Calculated properties

PBE gives Mn2Fe3Pt4Ni3 (Amm2) (+1.5% uniaxial strain along [001]) a density of states within about 0.4 eV of the Fermi level of 1.018 states/eV per atom, a spin polarisation near the Fermi level of -31.91 %, a largest spin moment on one atom of 3.371 μB, an energy relative to the unstrained cell of 1.787 meV/atom and a uniaxial stress, positive in tension of 2.811 GPa. GFN1-xTB (tight binding) gives monoclinic In3Ga3As5Sb (Cm) (+1.5% uniaxial strain along [010]) an energy relative to the unstrained cell of 0.839 meV/atom and a uniaxial stress, positive in tension of 0.664 GPa. TPSS predicts that CuSe (P4/nmm) has a density of states within about 0.2 eV of the Fermi level of 0.684 states/eV per atom and a mean Fermi velocity of 4.669 10⁵ m/s. GW (G0W0 from LDA) predicts that trigonal Al2PAs (P3m1) (+1.2% biaxial strain in the (0001) plane) has a theoretical smallest direct gap of 2.140 eV. PW91 gives hexagonal LaCo3Pb2 (P6/mmm) (at 3 GPa) (remark: doubtful) a density of states within about 0.2 eV of the Fermi level of 0.602 states/eV per atom. PET-OMat-S (machine-learned potential) gives NaZnO4 (P2/m) a volume of 11.4 Å³/atom. rSCAN gives orthorhombic NbW3Mo2 (Amm2) (+0.75% uniaxial strain along [010]) a density of states within about 0.2 eV of the Fermi level of 0.420 states/eV per atom. Experiment gives GaAs (sphalerite, F-43m) a band gap of 1.42 eV (298 K). r2SCAN predicts that WZ gallium arsenide has a theoretical band gap of 0.96 eV. In the lab, unstrained PbSe0.5Te0.5 (alloy, Fm-3m) shows a band gap of 0.3 eV (300 K, optical gap). HSE06 gives rhombohedral Pb2SeTe (R-3m) (on the lattice of Sn2SeTe) a theoretical smallest direct gap of 0.633 eV. SevenNet-0 (machine-learned potential) predicts that orthorhombic MgHf2Zr (Pmm2) has a volume of 22.4 Å³/atom. PBEsol predicts that orthorhombic FeBiI (Pmn21) (-1.5% uniaxial strain along [001]) has a density of states within about 0.2 eV of the Fermi level of 0.792 states/eV per atom, a spin polarisation near the Fermi level of -48.55 % and a largest spin moment on one atom of 1.796 μB. PET-OMAD-S (machine-learned potential) gives monoclinic WMo5N6 (C2/m) (-2% uniaxial strain along [010]) a volume of 9.7 Å³/atom. Measurements on Se (P21/c) find a volume of 29.81 Å³/atom (299 K, diffraction). PBEsol gives Se (Pm-3m) a volume of 21.6 Å³/atom. MACE-MPA-0 (machine-learned potential) predicts that Pt2GeSi (Pmc21) (remark: without LO-TO splitting) has a top optical phonon of 358 cm-1. r²SCAN+rVV10 predicts that monoclinic As2P5Br3 (Cm) (remark: doubtful) has a density of states within about 0.2 eV of the Fermi level of 0.258 states/eV per atom. PET-MAD-S 1.6+D3(BJ) (machine-learned potential) gives CdHgBr4 (P-4m2) a volume of 32.7 Å³/atom. PBEsol gives trigonal CrTiHfN3 (P3m1) (+2.4% uniaxial strain along [0001]) a net moment of 0.00 μB/atom. MACE-MPA-0 (machine-learned potential) gives tetragonal La2RuAlO6 (P4/mmm) (remark: without LO-TO splitting) a top optical phonon of 735 cm-1. revPBE gives MnRuAs (P-62m) (at 6 GPa) a density of states within about 0.2 eV of the Fermi level of 0.511 states/eV per atom, a spin polarisation near the Fermi level of -25.58 % and a largest spin moment on one atom of 3.407 μB. PBE predicts that trigonal ScBAlN3 (P3m1) has a volume of 8.5 Å³/atom. PBE predicts that tetragonal RbSnClI2 (P4/mmm) (at 4 GPa) has a lattice constant a of 5.949 Å, a lattice constant c of 5.271 Å, a density of 4.392 g/cm³ and a mean distance to the nearest neighbour of 3.039 Å. LDA gives orthorhombic In2TeS (Fmmm) (remark: doubtful: it includes the strain energy of another functional's geometry) an energy of formation of -0.34 eV/atom. Measurements on GaAlO3 (alloy, R-3c) find a band gap of 6.45 eV (film, XPS energy-loss onset). PBE0@PBE gives rhombohedral GaAlO3 (R-3) (at 4 GPa) a theoretical band gap of 6.42 eV. optB88-vdW predicts that orthorhombic Pt4GeSi3 (Pmc21) (remark: doubtful: the average over energy may be far from the value at the Fermi level itself, and can even change the other way) has a density of states within about 0.4 eV of the Fermi level of 0.258 states/eV per atom.